DFT results

r2SCAN+rVV10 predicts that K₃As₇ (P3̄, #147) has a mean atomic volume of 33.6 Å³ per atom.
GGA-PBE predicts that CsRbAu₂ (P3̄m1, #164) has a mean atomic volume of 48.1 Å³ per atom.
r²SCAN gives BaFeCrF₇ (C2, #5) a mean atomic volume of 13.2 Å³ per atom.
r²SCAN gives Tl2AlF5 (P4/mbm) a mean atomic volume of 17.9 Å³ per atom. In experiments on Tl2AlF5 (Cmcm), the volume is 19.32 Å³/atom (diffraction).
r²SCAN gives SrBe₂N₂ (P4/mbm, #127) a mean atomic volume of 12.0 Å³ per atom. Measurements on SrBe2N2 (I4/mcm) find a volume of 11.93 Å³/atom (diffraction).
GGA-PBE gives ThPt2 (Imma) (no spin) a mean atomic volume of 21.8 Å³ per atom.
r²SCAN predicts that RbNaZn₂Sb₂ (P3̄m1, #164) has a mean atomic volume of 29.6 Å³ per atom.
r²SCAN predicts that ScNbO₄ (Pc, #7) has a mean atomic volume of 11.0 Å³ per atom.
r2SCAN+rVV10 predicts that RbTlTe₂ (I4/mcm, #140) has a mean atomic volume of 36.4 Å³ per atom.
r²SCAN gives MnAuSb (F-43m) a mean atomic volume of 22.0 Å³ per atom. In experiments on it, the volume is 21.58 Å³/atom (diffraction).
r2SCAN+rVV10 predicts that KLi₂VS₄ (I4̄2m, #121) has a mean atomic volume of 22.0 Å³ per atom.
r2SCAN+U gives Cs₃Co₃FeO₈ (P4̄, #81) a mean atomic volume of 19.0 Å³ per atom.
r²SCAN gives Cs₂LiYSb₂ (P4₂/nmc, #137) a mean atomic volume of 39.0 Å³ per atom.
r2SCAN+rVV10 predicts that Ca₃B₂O₄F₄ (C2, #5) has a mean atomic volume of 12.0 Å³ per atom.
GGA-PBE gives KBa₂Zn₃Si₃ (P6̄2m, #189) a mean atomic volume of 27.0 Å³ per atom.
r2SCAN+rVV10 gives PbSc₂O₄ (Cmcm, #63) a mean atomic volume of 12.8 Å³ per atom.